compound, symmetry, system, functional, remark, result, experiment
WMoSe2Te2, -, 2D form, HSE03, doubtful, IP 4.95 eV, -
D022 VAl3, I4/mmm, -, PBE, -, crystallographic density Dx 3.717 g/cm3; avg. NN distance rNN 2.663 Å; unit-cell parameter a 3.766 Å; unit cell dimension c 8.310 Å; avg. NN distance at the V site (12 neighbors) 2.757 Å, "a = 3.78, c = 8.322 Å (tetragonal)"
chalcopyrite MgSiN2, I-42d, -1% uniaxial strain along [001], PBEsol, -, electron band mass 0.42 mₑ, -
Ga3AsP2O12, C2, -0.8% biaxial strain in the (100) plane, r2SCAN, -, unit-cell parameter a 8.688 Å; b-axis length 4.857 Å; unit cell dimension c 11.11 Å; crystallographic density Dx 3.812 g/cm3; avg. NN distance rNN 1.622 Å; minimum first-shell distance around O 1.530 Å, -
MnGa2SnO6, P-6m2, -, PET-OMat-S (machine-learned potential), -, lowest zone-centre optic mode frequency (negative when imaginary) 55.76 cm⁻¹, -
NaI, Fm-3m, at 3 GPa, SevenNet-0 (machine-learned potential), -, V/N 29.7 Å³ per atom, NaI (Fm-3m) at ambient pressure: volume 33.90 Å³/atom (diffraction)
Mg7ZnO8, P2/m, under 1.5 GPa, PBE0@PBE, -, theoretical lowest direct bandgap 6.284 eV, -
HgZnSeTe, R3m, -, SevenNet-0 (machine-learned potential), -, lowest zone-centre optic mode frequency (negative when imaginary) 32.32 cm⁻¹, -